With r²SCAN+U, we obtain for Ba4Mn3O10 (Cmce, no. 64) a density ρ of 6.08 g/cm3 and a decomposition energy (negative if stable) of -10 meV atom⁻¹. Calculations on Sc2HfN2 (R-3m, no. 166) with r2SCAN yield a magnetization M of 0.00 μB per atom. As measured, BaZrO3 (Pm-3m) has a formation enthalpy of -1780 kJ/mol (298 K, Barin's thermochemical tables). With r²SCAN+rVV10, we obtain for BaZrO3 (Imma) a formation energy from the elements of -3.67 eV/atom. Calculations on Ca3Ga3SbSi2O14 (P321) with r²SCANh yield a cell volume per atom of 12.3 A^3/atom. With r²SCAN with independent particles and HSE06's gap, we obtain for La2Zr2O5Se2 (I4/mmm, no. 139) an Abbe no. of 16.7, a polarization anisotropy of the absorption onset of 0.71 eV, an ε_∞ (IPA) of 5.24, a maximum theoretical power conversion efficiency (PCE) of a solar absorber layer 500 nm thick of 2.8 % and an abs. coeff. (589 nm) of 0.00 per μm. With r2SCAN, we obtain for the (310) face of Th2Tl3 (P4/m, no. 83) an electron work function of 3.40 eV. With r2SCAN, we obtain for the (101) face of low-cristobalite gallium phosphate (remark: perhaps lowered by a distortion) a surface energy γ of 0.94 J m⁻². Calculations on Ti2Mo2C3 (C2/m) with r2SCAN yield a magnetization M of 0.00 μB per atom.